First-principles data

Formula & Symmetry & Case & measured & Theory & Remark & Result \\
\hline
InAl2PAs2 & No. 8 & - & - & r²SCAN+D3(BJ) & - & calculated largest energy gap near the Fermi level 1.843 eV; calculated energy separation between the highest filled and lowest empty states 1.843 eV \\
HfZrTiGeO8 & No. 82 & - & - & SevenNet-0 (machine-learned potential) & - & formation energy per atom -2.9 eV per atom \\
Pb4SnS5 & No. 139 & - & - & GGA-PBEsol & - & a 4.150 Å; cell parameter along the c axis 29.35 Å \\
HfZrS4 & No. 12 & 2D slab, number of layers: 3 & - & HSE & - & ionization energy 7.0 eV \\
FeNi3ZnAl3 & No. 99 & - & - & GGA-PBE & - & bulk modulus B 161 GPa \\
Ga5Al3N8 & P3m1 & neutral Ga vacancy (site 5 of 5), 48-atom cell, from the pure elements & - & r²SCAN+rVV10 & - & formation energy E_f 7.6 eV \\
InS & No. 12 & 2D slab, 1-layer & - & HSE06@PBE & - & electron affinity χ 3.5 eV \\
CaF2 & Fm-3m & O substituting for F, 1 in 16 & - & SevenNet-l3i5 (machine-learned potential) & - & energy of substitution 4.4 eV \\
Cd3SeS2 & No. 44 & - & - & Stillinger-Weber (force field) & - & mean atomic volume 26 A^3/atom \\
φ-AgIn2 & - & neutral missing Ag atom, supercell of 24 atoms & - & GGA-PBE & - & average DOS within approximately ±0.4 eV of the Fermi level 0.439 states/eV per atom \\
In3GaN4 & No. 156 & - & - & GGA-PBEsol & - & a 3.448 Å; cell parameter along the c axis 11.24 Å \\
InGaAlSb3 & Cm & (010) surface, 19.9 Å film & - & r²SCAN & - & electron affinity χ 4.0 eV \\
ThCoSn & P-62m & - & - & GGA-PBEsol & - & formation energy per atom -0.6 eV per atom \\
Pt3Pd2Ni3Si4 & No. 6 & neutral Pt-on-Ni antisite defect (4-fold site), supercell of 24 atoms & - & GGA-PBE & - & average DOS within approximately ±0.4 eV of the Fermi level 0.209 states/eV per atom \\
GaN & - & (001) surface slab, thickness ~8 Å, Ti replacing the outermost Ga atoms & - & PW91 & - & average DOS within approximately ±0.2 eV of the Fermi level 0.413 states/eV per atom \\
AgHf2N3 & R-3m & (11-20) surface, 8.2 Å film & - & GGA-PBEsol & - & surface formation energy 2.0 J m⁻² \\
Ba3ZrHf2O9 & No. 123 & Fe-on-Hf substitution, on 1 of 4 sublattice sites & - & GGA-PBEsol & - & a 4.142 Å; cell parameter along the c axis 12.28 Å; average nearest-neighbor distance at the 6-coordinate dopant site 1.982 Å; relative variation of the volume per atom -2.783 % \\
AlN & - & neutral missing N atom, Al-rich environment, 36 atoms per supercell & - & optB88-vdW & doubtful: it includes the strain energy of another functional's geometry & formation energy E_f 3.2 eV \\
B1 TaC & - & (1 1 0) facet, 9.4 Å slab & TaC (phase not stated): mean surface energy = 1.29 J/m² (1373 K) & PET-MAD-S 1.6 (machine-learned potential) & - & surface formation energy 3.6 J m⁻² \\
B1 AlAs & - & - & AlAs (F-43m): volume = 22.67 Å³/atom (diffraction) & PET-MAD-S 1.6 (machine-learned potential) & - & mean atomic volume 18 A^3/atom \\
MgPbSSe & No. 160 & (11-20) facet, 8.1 Å slab & - & GGA-PBE & - & calculated min. direct gap 2.074 eV \\
InBiTaSbO8 & No. 8 & - & - & GGA-PBEsol & - & density ρ 7.716 g/cc; mean NN distance 2.008 Å; a 15.30 Å; unit-cell edge length b 3.881 Å; cell parameter along the c axis 5.475 Å; β (conventional cell) 92.19 deg \\
MgZn2SeTe2 & No. 44 & (0 1 0) facet, 8.6 Å slab & - & GGA-PBEsol & - & mean NN distance 2.541 Å; slab thickness between the outermost nuclei 7.104 Å; smallest interatomic separation 2.440 Å \\
CrMnSb2 & No. 58 & Fe-on-Mn substitution, on 1 of 8 sublattice sites & - & r²SCAN & - & average DOS within approximately ±0.4 eV of the Fermi level 0.389 states/eV per atom; spin polarization near the Fermi level 25.56 %; net magnetic moment of the simulation cell (spin only) 54.49 μB; highest spin moment of any atom 3.888 μB \\